Simulation summary

WAs2 (space group Cmc21), -1.5% uniaxial strain along [001] | DFT-r2SCAN | d_max from As to its first coordination shell: 2.613 Å | mean transverse strain ε_trans: 0.389 %
CaCu3SiGe3O12 (space group R-3) | DFT-HSE06 | largest local magnetic moment (spin contribution): 0.755 Bohr magnetons
Pb4GeS2Se3 (space group R-3m), -1.5% biaxial strain in the (11-20) plane, other dimensions held | DFT-HSE06 | calculated Eg^dir: 0.553 eV | strain-induced change in total energy: 5.186 meV/atom | mean in-plane stress σ∥ (positive = tensile): -2.146 GPa
Nb3 O8 V1 (space group Pmmm) | SevenNet-l3i5 (machine-learned potential) | arithmetic mean of the Voigt and Reuss shear moduli: 59.32 GPa | E_VRH: 160.1 GPa | ν_VRH: 0.349 | vL (polycrystal): 6.979 km/s | transverse sound velocity vt of the polycrystalline aggregate: 3.359 km/s | Debye temperature from elastic constants: 490.5 K
Co1 Nb1 Si1 (space group F-43m) | DFT-PBEsol | lowest optical phonon frequency at Γ (imaginary shown as negative): 292.9 cm⁻¹
Ge3 Ni1 Pd3 Ti2 (space group Amm2) | DFT (LDA) | D(E) averaged from about 0.2 eV below to about 0.2 eV above EF: 0.975 states/eV per atom
Co1 Fe5 Ni3 Pt1 (space group P4mm), under biaxial strain of +1.6% in the (001) plane | optB88-vdW | calculated bandgap: 0.0 eV
C1 Se2 (space group R-3c) | SCAN+rVV10 (remark: doubtful: it includes the strain energy of another functional's geometry) | E_f: 0.7 eV per atom
La2 O6 Sn1 Sr1 (space group R3), under biaxial strain of +2% in the (0001) plane | DFT-r2SCAN | volume per atom: 16 Å^3/atom
Bi2 Ge1 Te4 (space group R-3m), -3.6% uniaxial deformation along [11-20], cell otherwise fixed | rVV10 | calculated bandgap: 0.4 eV; vs measured: unstrained Bi2 Ge1 Te4 (R-3m): band gap = 0.2 eV (0 K)
C5 Mo1 Si2 Ti2 (space group P3m1) | vdW-DF3-opt1 | calculated bandgap: 0.0 eV
CaTeO4 (space group I41/a) | DFT-PBEsol (remark: without LO-TO splitting) | maximum zone-center phonon frequency (no LO-TO splitting): 752 cm⁻¹
C7H3F2N (space group P2_1/m), at 4 gigapascals | rVV10 | volume per atom: 9 Å^3/atom; vs measured: C7H3F2N (P21/m) at ambient pressure: volume = 11.80 Å³/atom (172 K, diffraction)
wolframite-type FeVO4 | DFT-HSE06 | largest local magnetic moment (spin contribution): 4.195 Bohr magnetons; vs measured: FeVO4 (P-1): ordered moment = 4.51 μB (for Fe, the largest of three sites, along the ellipse's major axis, at 2 K, by neutron diffraction)
C3H6WN2O6 (space group P2_1/m) | DFT-HSE06 | calculated Eg^dir: 4.947 eV
Cu1 Gd1 O2 (space group P6_3/mmc) | PBEsol+SOC | largest local magnetic moment (spin contribution): 6.717 Bohr magnetons | max. abs. orbital moment on a single atom: 0.025 Bohr magnetons